First-principles data

Pd₂Si [Fm-3m, No. 225] | PET-OMat-S (machine-learned potential) | cell volume per atom 15.6 Å³/atom [lab value: Pd2Si (P-62m): volume = 13.94 Å³/atom (diffraction)]
Cu3Au-type MnNi₃ | PBEsol+DMFT | largest paramagnetic-state d-shell local moment at long times 3.340 Bohr magnetons | largest unscreened (instantaneous) d-shell local moment 3.542 Bohr magnetons